{"compound": "CsNa₂TaSe₃O", "space_group": "Cm", "system": "at 2 GPa", "method": "r2SCAN meta-GGA", "average volume per atom [Å^3/atom]": 26.4}
{"compound": "BaAsO₃", "space_group": "Fm3̄m", "method": "DFT (PBEsol)", "conduction-band effective mass [m_0]": 0.24}
{"compound": "Hf₄BC₃", "space_group": "Pm3̄m", "system": "+0.8% uniaxial strain along [111]", "method": "LDA (VWN)", "D(E) averaged from about 0.2 eV below to about 0.2 eV above E_F [states/eV per atom]": 0.268}
{"compound": "Ni₅InSn₂", "space_group": "R3m", "system": "at 2 GPa", "method": "DFT-LDA", "D(E) averaged from about 0.2 eV below to about 0.2 eV above E_F [states/eV per atom]": 0.622}
{"compound": "C₁₅H₃₀InN₃O₃S₃", "space_group": "P1̄", "system": "at 1.5 GPa", "method": "rVV10", "average volume per atom [Å^3/atom]": 8.9}
{"compound": "SrZrN₂", "space_group": "I4̄2d", "system": "at 6 GPa", "method": "DD-r2SCANH", "theoretical E_g^dir [eV]": 4.107}
{"compound": "Rb3SbF6", "space_group": "R3", "system": "+1% biaxial strain in the (0001) plane", "method": "HSE06 hybrid DFT", "average volume per atom [Å^3/atom]": 21.7}
{"compound": "CH₃GeNO", "space_group": "Pnma", "method": "rVV10", "conduction-band effective mass [m_0]": 1.12}
{"compound": "Mo₂Si", "space_group": "P3̄1m", "system": "+1.5% biaxial strain in the (0001) plane", "method": "DFT-LDA", "D(E) averaged from about 0.2 eV below to about 0.2 eV above E_F [states/eV per atom]": 0.465}
{"compound": "FePd₂Al₃", "space_group": "P4/mmm", "method": "MACE-MPA-0 (machine-learned potential)", "average volume per atom [Å^3/atom]": 13.4}
{"compound": "ordered RbCuS₀.₅Te₀.₅", "space_group": "Amm2", "system": "+3% uniaxial strain along [010]", "method": "HSE06 hybrid DFT", "average volume per atom [Å^3/atom]": 36.1}
{"compound": "HfCu2Zn", "space_group": "P4/mmm", "system": "on the lattice of TiCu2Zn", "method": "r2SCAN meta-GGA", "remark": "without LO-TO splitting", "top zone-centre optical mode [1/cm]": 242}
{"compound": "VCrCo₆", "space_group": "P6̄m2", "method": "HSE06 hybrid DFT", "theoretical energy gap [eV]": 0.00}
{"compound": "ZnAs₂Te", "space_group": "R3m", "system": "+1% biaxial strain in the (0001) plane", "method": "PET-MAD-S 1.6+D3(BJ) (machine-learned potential)", "average volume per atom [Å^3/atom]": 25.5}
{"compound": "Ag₃PSe₄", "space_group": "P4̄3m", "method": "MACE-MPA-0 (machine-learned potential)", "formation enthalpy [eV atom⁻¹]": -0.09}
{"compound": "cesium lead triiodide (CsPbI₃)", "space_group": "Cmcm", "system": "+1.6% biaxial strain in the (001) plane", "method": "r2SCAN meta-GGA", "median optical excitation energy [eV]": 5.066, "energy relative to the unstrained structure [meV/atom]": 1.430, "average in-plane stress (tensile positive) [GPa]": 0.314}
{"compound": "CoNi₅Cu₄", "space_group": "P4/mmm", "system": "-2.4% uniaxial strain along [100]", "method": "MS1", "magnetic moment [μB/atom]": 0.50}
{"compound": "In₆AlP₅Sb₂", "space_group": "R3m", "system": "+2.4% biaxial strain in the (0001) plane, other dimensions held", "method": "DFT (PBEsol)", "energy relative to the unstrained structure [meV/atom]": 12.73, "average in-plane stress (tensile positive) [GPa]": 3.002}
{"compound": "CaTeF6", "space_group": "C2/m", "method": "MS2", "remark": "doubtful: it includes the strain energy of another functional's geometry", "formation enthalpy [eV atom⁻¹]": -2.65}
{"compound": "Ta2FeIr3", "space_group": "Cmmm", "method": "AM05", "remark": "doubtful: it includes the strain energy of another functional's geometry", "formation enthalpy [eV atom⁻¹]": -0.56}
{"compound": "ordered Hg₀.₅Cd₀.₅S₀.₅Te₀.₅", "space_group": "R3m", "system": "+1% biaxial strain in the (0001) plane", "method": "rev-vdW-DF2", "energy relative to the unstrained structure [meV/atom]": 1.373, "average in-plane stress (tensile positive) [GPa]": 0.678}
{"compound": "C₄F₆", "space_group": "R3̄m", "system": "at 6 GPa", "method": "TASK", "theoretical energy gap [eV]": 6.77}
{"compound": "Pt₇Cu", "space_group": "Fm3̄m", "system": "+2% biaxial strain in the (001) plane", "method": "DFT (PBEsol)", "D(E) averaged from about 0.2 eV below to about 0.2 eV above E_F [states/eV per atom]": 1.237, "energy relative to the unstrained structure [meV/atom]": 9.343, "average in-plane stress (tensile positive) [GPa]": 5.317}
{"compound": "PbSbSe2I", "space_group": "C2/m", "system": "at 4.5 GPa", "method": "DFT (PBEsol)", "hole conductivity effective mass (directional harmonic mean) [m_0]": 0.401}
{"compound": "Nb2Mo2CN3", "space_group": "P3m1", "method": "revTPSS", "theoretical energy gap [eV]": 0.00}
{"compound": "Na₂Li₂MoO₄", "space_group": "C2/m", "method": "N12", "magnetic moment [μB/atom]": 0.22}
{"compound": "HfPd₂O₆", "space_group": "P3̄1m", "method": "DFT (PBEsol)", "elastic tensor component C33 [GPa]": 232.4, "elastic tensor component C44 [GPa]": 136.5, "Poisson's ratio (Voigt–Reuss–Hill average)": 0.315, "longitudinal sound speed in the polycrystalline material [km/s]": 6.506, "shear sound speed (polycrystalline) [km/s]": 3.382, "θ_D^el [K]": 504.5}
{"compound": "tungsten (W)", "space_group": "Fd3̄m", "system": "+0.75% biaxial strain in the (001) plane", "method": "PET-OMat-S (machine-learned potential)", "average volume per atom [Å^3/atom]": 16.9, "expt.": "unstrained W (Im-3m): volume 15.85 Å³/atom (298 K, diffraction)"}
{"compound": "stannite-type Cu₂HgSnS₄", "method": "HSE06 hybrid DFT", "theoretical energy gap [eV]": 0.74, "expt.": "band gap 0.9 eV (powder, diffuse reflectance)"}
{"compound": "NbRh₂", "space_group": "Fd3̄m", "method": "PET-OMat-S (machine-learned potential)", "lowest optical-branch frequency at the BZ center (negative for an imaginary mode) [1/cm]": -101.6}
{"compound": "Bi3O4At", "space_group": "P4/mmm", "method": "HSE06 hybrid DFT", "theoretical E_g^dir [eV]": 1.871, "median optical excitation energy [eV]": 6.157}
{"compound": "ordered Mg₀.₁₂₅Cd₀.₈₇₅S₀.₆₂₅Se₀.₃₇₅", "space_group": "P3m1", "method": "r2SCAN meta-GGA", "average volume per atom [Å^3/atom]": 26.4}